First-principles data

PBEsol run on Cu3Pd [P4/mmm, No. 123], gold at the palladium position (Au(Pd)), 25% Au doping, -2% biaxial strain in the (001) plane finished: length of lattice vector a = 3.583 Å, unit-cell edge length c = 3.790 Å, average distance from the dopant site to its 12 nearest neighbors = 2.599 Å, ΔV/V (per-atom volumes) = 0.900 %
HSE06@PBE run on yttrium tantalate (010) [P2_1/c, No. 14], thickness t = 4.9 Å finished: computed lowest direct band-gap energy E_dir = 6.082 eV; vs lab value: bulk YTaO4 (C2/c): band gap 5.0 eV (transmittance)
r2SCAN+rVV10 run on FeSi-type rhenium monosilicide (001), thickness t = 9.5 Å (remark: doubtful: it includes the strain energy of another functional's geometry) finished: surface energy γ = 2.8 J/m^2
PBEsol run on C2Ge3Si3 [R3m, No. 160], neutral germanium-site vacancy (V(Ge)) (next to 1 C), 32-atom supercell, referenced to the pure elements finished: E_form = -0.6 eV
LDA run on BiSb3V6 [R3m, No. 160] (remark: doubtful: the cell and its end members may not have kept one structure) finished: ΔH_mix relative to V3Sb2 (R-3m) and V3Bi2 (R-3m) = 15.51 meV atom⁻¹
PBEsol run on Al3Ga4N8Sc [Pm, No. 6], neutral aluminum-site vacancy (V(Al)) (site 3 of 3), 32-atom supercell, referenced to the pure elements (remark: doubtful: the cell isn't fully relaxed) finished: E_form = 9.0 eV
GFN1-xTB (tight binding) run on fcc Ir [Fm-3m], neutral Ir vacancy, 27-atom cell, from the pure elements finished: E_form = -0.5 eV; vs lab value: Ir (Fm-3m): vacancy formation energy 1.97 eV
PBE run on CoO2Pd delafossite (11-20), thickness t = 7.0 Å (remark: doubtful: it includes the strain energy of another functional's geometry) finished: surface energy γ = 1.5 J/m^2
PBE+D3(BJ) run on MgSe2Sr [R-3m, No. 166], neutral selenium-site vacancy (V(Se)), -1.5% equibiaxial strain in (0001) ∥ cubic {111}, supercell size: 28 atoms, pure elemental reservoirs (remark: doubtful: it includes the strain energy of another functional's geometry) finished: E_form = 4.4 eV
SevenNet-0 (machine-learned potential) run on HfZrN2 [P-3m1] finished: shear modulus (VRH average) = 96.38 GPa, aggregate Young's modulus Y (VRH) = 258.4 GPa, elastic stiffness c11 = 393.1 GPa, elastic stiffness c12 = 198.4 GPa, elastic stiffness c13 = 221.0 GPa, elastic stiffness c33 = 361.9 GPa
PBE run on molybdenum (110), thickness t = 6.7 Å finished: surface energy γ = 2.9 J/m^2; vs lab value: Mo (bcc, Im-3m): mean surface energy 2.2 J/m²
PBEsol run on wurtzite aluminum phosphide [P6_3mc, No. 186] finished: volume = 21 Å³/atom
PBEsol run on CrSi2-type tantalum digermanide (0001), thickness t = 6.7 Å finished: work function = 4.4 eV
PET-OMat-S (machine-learned potential) run on Hf2N6W3Zr [P-6, No. 174] finished: formation energy per atom = -1.1 eV/atom
PBE+D3(BJ) run on 3R-NbSe2 [R3m], sheet, 3 layers finished: nearest-neighbor distance averaged over all atoms = 2.593 Å, vertical height h between the lowest and highest atoms = 15.86 Å, avg. interlayer spacing = 6.239 Å
r2SCAN run on MoS3Te3W2, isolated sheet (remark: doubtful) finished: valence band maximum below the vacuum level = 5.9 eV
LDA run on As3Ga4InSb2 (010) [Cm, No. 8], thickness t = 6.3 Å finished: CBM depth below vacuum = 4.8 eV
r2SCAN run on C4Ti3W [R-3m, No. 166], neutral native carbon interstitial (C(i)), 32-atom supercell, referenced to the pure elements finished: E_form = 5.0 eV
PBEsol run on Al3B4Ga2N12Sc3 [P3, No. 143] finished: electron effective mass m* = 0.72 m_e
r2SCAN run on SrAlGe [P-6m2] finished: length of lattice vector a = 4.297 Å, unit-cell edge length c = 4.779 Å, density ρ = 4.069 g/cm^3, nearest-neighbor distance averaged over all atoms = 2.802 Å, shortest nearest-neighbor distance = 2.481 Å; vs lab value: a = 4.304, c = 4.741 Å (experimental lattice constant quoted from Evans et al.)
PBE+D3(BJ) run on β-silicon nitride (0001), thickness t = 5.8 Å finished: CBM depth below vacuum = 3.9 eV; vs lab value: Si3N4 (amorphous): electron affinity 2.1 eV
rSCAN run on GaN4Sc3 [Pmm2, No. 25], silicon at the gallium position (Si(Ga)), substituted fraction x = 1/4 (remark: doubtful: it includes the strain energy of another functional's geometry) finished: substitution energy = -0.2 eV
PBE0 run on rhombohedral indium oxide finished: computed width of the largest electronic gap close to E_F = 3.238 eV, computed highest occupied to lowest unoccupied eigenvalue gap = 3.238 eV; vs lab value: optical gap 3.08 eV (rhombohedral (corundum-type), from the matched diffraction card and hexagonal indexing, powder, UV-visible absorption)
PBEsol run on TiTaSi4 [F222], (110) surface, 4.2 Å film finished: density of states within about 0.2 eV of the Fermi energy = 0.717 states/eV per atom